1. Sc₄AlInN₆ (Cmmm): MS2 (remark: doubtful: it includes the strain energy of another functional's geometry) Sc₂InN₃–Sc₂AlN₃ mixing energy (I4/mmm endmembers as reference) 19.83 meV per atom
2. ZnSnO3 (Pnc2), (010) surface, 11.7 Å film: HISS calculated lowest direct band-gap energy E_dir 3.413 eV; vs observed: bulk ZnSnO3 (R-3): optical gap 3.7 eV (at an unstated temperature, by optical absorption)
3. CrIr7 (Fm-3m), Co substituting for Cr, 1 in 4: DFT (r2SCAN) a 7.652 angstrom, avg. dopant–NN distance (12 neighbors) 2.714 angstrom, lattice volume change on a per-atom basis -0.321 %
4. NbIr₃ (R3̄m): DFT (r2SCAN) atomic volume 15 Å³ per atom; vs observed: NbIr3 (Pm-3m): volume 14.72 Å³/atom (diffraction)